Computed values

| crystal | space group | system | method | result | measured |
|---|---|---|---|---|---|
| AgSc2O2(PO4) | P-1 | - | r2SCAN+rVV10 | V/N 11.8 Å³ per atom | - |
| rhombohedral C2Cr2Nb | R-3m | (01-18) surface plane | r2SCAN | surface energy γ 1.79 J/m2 | - |
| hexagonal NaSbSr | P-62m | - | r2SCAN+rVV10 | V/N 31.4 Å³ per atom | - |
| TaFe7C | Cmmm | - | r2SCAN | density 9.01 g/cm³; decomposition energy ΔEd (compound minus competing phases) 207 meV atom⁻¹; cohesive energy 5.30 eV atom⁻¹; total density of states (TDOS) at EF 0.53 per eV per atom | - |
| ZrSnGe2 | P63/mmc | - | r2SCAN | density 6.19 g/cm³; decomposition energy ΔEd (compound minus competing phases) 301 meV atom⁻¹; cohesive energy 4.35 eV atom⁻¹; total density of states (TDOS) at EF 0.13 per eV per atom | - |
| tetragonal AsFe2Ti | I4/mmm | - | r2SCAN | density 7.99 g/cm³; decomposition energy ΔEd (compound minus competing phases) 325 meV atom⁻¹; cohesive energy 4.43 eV atom⁻¹; total density of states (TDOS) at EF 0.27 per eV per atom | - |
| monoclinic CuHgO5S | C2/c | - | r2SCAN | V/N 12.7 Å³ per atom | - |
| Ni2FeF7 | P21 | - | r2SCAN+U | density 4.36 g/cm³; decomposition energy ΔEd (compound minus competing phases) 64 meV atom⁻¹ | - |
| GeSi3 | P-6m2 | - | r2SCAN | formation energy per atom 0.02 eV atom⁻¹ | - |
| trigonal Co3Mg3Sc2 | P-3m1 | - | r2SCAN | formation energy per atom -0.12 eV atom⁻¹ | - |
| NaBaHgSb | P4/nmm | - | r2SCAN | B0 28 GPa | - |
| CeCuSe2 | P21/c | - | r2SCAN | V/N 22.8 Å³ per atom | volume 22.62 Å³/atom (diffraction) |